Simulation summary

Al2GaInSb4 [Cm] | PBE+D3(BJ) | calculated E_gap: 0.20 eV
Mo2SSe3 [P-6m2], (0001)-plane biaxial strain: +0.75% | MS2 | calculated E_gap: 0.46 eV
Ge2Si3C5 [P3m1], -1.5% biaxial strain in the (0001) plane | DFT-PBEsol | calculated E_gap: 1.58 eV
ZnSn3O4 [I4mm], -2% uniaxial strain along [001] | HSEsol | calculated smallest valence-to-conduction band gap at the same k-point: 2.412 eV
Ca4IBr7 [Cm] | AM05 | formation energy from the elements: -2.11 eV atom⁻¹
Co4TiW [F-43m] | DFT-PBE (remark: doubtful: it includes the strain energy of another functional's geometry) | formation energy from the elements: -0.09 eV atom⁻¹
HfS4Ti [P-3m1] | r2SCAN+D3(BJ)-ATM | calculated E_gap: 0.61 eV
VC (vanadium carbide) [P6_3/mmc], starting from the NiAs-type structure | DFT-PBE | average volume per atom: 9.4 Å³ per atom [experimental value: VC (Fm-3m): volume = 9.14 Å³/atom (diffraction)]
berndtite (tin disulfide) [P-3m1], +3% shear, axes [11-20] and [1-100] | PBE+D3(BJ) | calculated E_gap: 1.10 eV [experimental value: unstrained SnS2 (CdI2 type, berndtite, P-3m1): band gap = 2.2 eV]
W2NbCN2 [Cm], Cm order with 67% unlike pairs | DFT-r2SCAN | formation energy from the elements: -0.49 eV atom⁻¹
C2GeMgZr4 [P-6m2] | DFT-PBEsol | average volume per atom: 17.4 Å³ per atom
matlockite-type BaFI [P4/nmm], ε_[100] = -0.8%, uniaxial | PBEsol+D3(BJ) | calculated smallest valence-to-conduction band gap at the same k-point: 3.731 eV